## CuMg(SeO3)2 (C2/m)
r2SCAN+U results
volume: 13.6 Å³ per atom

## MgFeRhIr (F-43m, #216)
DFT-r2SCAN results
volume: 13.9 Å³ per atom

## C22H10O4 (P-1, #2)
r2SCAN+rVV10 results
volume: 9.9 Å³ per atom
observed: volume = 10.35 Å³/atom (113 K, diffraction)

## LiBaCeCl6 (P-31c, #163)
r2SCAN+U results
volume: 30.8 Å³ per atom

## CsBaVS4 (Pnma, #62)
r2SCAN+rVV10 results
volume: 28.9 Å³ per atom

## SrPuI6 (C2/c, #15)
r2SCAN+rVV10 results
volume: 45.3 Å³ per atom

## Cs3Na2NpCl9 (P-3m1, #164)
r2SCAN+U results
volume: 32.2 Å³ per atom

## La2Ni3 (Cmce, #64)
DFT-r2SCAN results
volume: 18.9 Å³ per atom
observed: volume = 19.68 Å³/atom (diffraction)

## Bi2MgHfO6 (R3, #146)
DFT-r2SCAN results
volume: 13.6 Å³ per atom

## K2Ca2NpO6 (C2/m, #12)
r2SCAN+U results
volume: 17.2 Å³ per atom

## Rb3K2AgF6 (C2/m, #12)
DFT-r2SCAN results
volume: 19.6 Å³ per atom

## Cu5InSi (P4/mmm, #123)
DFT-r2SCAN results
volume: 13.8 Å³ per atom